Simulation summary

With DFT-HSE06, we obtain for tetragonal FeGaAl (I4mm) (at p = 2 GPa) an a-axis length of 2.990 Å, a lattice constant c of 8.266 Å, a theoretical density of 6.855 g/cm³, an average nearest-neighbor distance of 2.466 Å, a smallest first-neighbour distance of gallium of 2.491 Å and a longest Ga–neighbour distance in the first coordination sphere of 2.990 Å.
Calculations on tetragonal Cs$_{2}$PdCdBr$_{6}$ (I4/mmm) with LAK yield a formation energy from the elements of -1.46 eV/atom.
With DFT-PBEsol, we obtain for hexagonal Sc$_{3}$RuIr$_{2}$Al$_{3}$ (P$\bar{6}$2m) (uniaxial strain ∥ [0001]: -1.2%) (remark: doubtful) a DOS within ~0.2 eV of E$_{F}$ of 0.778 states/eV per atom.
Calculations on monoclinic CoAgCu$_{2}$ (P2/m) with DFT-PBEsol yield an atomic volume of 12.6 Å³ per atom.
With AM05, we obtain for orthorhombic La$_{2}$Ag$_{3}$Ni (Pmm2) a DOS within ~0.2 eV of E$_{F}$ of 0.792 states/eV per atom.
With rev-vdW-DF2, we obtain for Ca5Pb4Al (P4/mmm) a DOS within ~0.2 eV of E$_{F}$ of 0.411 states/eV per atom.
With GFN1-xTB (tight binding), we obtain for fcc Ru (ε$_{biax}$ = -0.5% in the (111) plane) an atomic volume of 14.0 Å³ per atom. In experiments on unstrained Ru (P63/mmc), the volume is 13.55 Å³/atom (diffraction).
Calculations on tetragonal Cs$_{5}$AuO$_{2}$Te (P4/mmm) (uniaxial strain ∥ [001]: -1.5%) with revTPSS yield a median energy of optical excitations of 5.709 eV.
Calculations on tetragonal Sr$_{4}$In$_{5}$La (P4/mmm) with SOGGA yield a formation energy from the elements of -0.44 eV/atom.
With r²SCAN0, we obtain for orthorhombic BaLa$_{2}$O$_{4}$ (Cmcm) (uniaxial strain ∥ [100]: +1.5%) a computed energy gap of 5.06 eV.
With PBEsol+U, we obtain for tetragonal GdCr$_{2}$Ge$_{2}$ (I4/mmm) a magnetization M of 1.41 μB per atom.
Calculations on Sc5GaTe4 (I4/m) (at 0.5 GPa) with DFT-PBEsol yield a DOS within ~0.2 eV of E$_{F}$ of 0.490 states/eV per atom.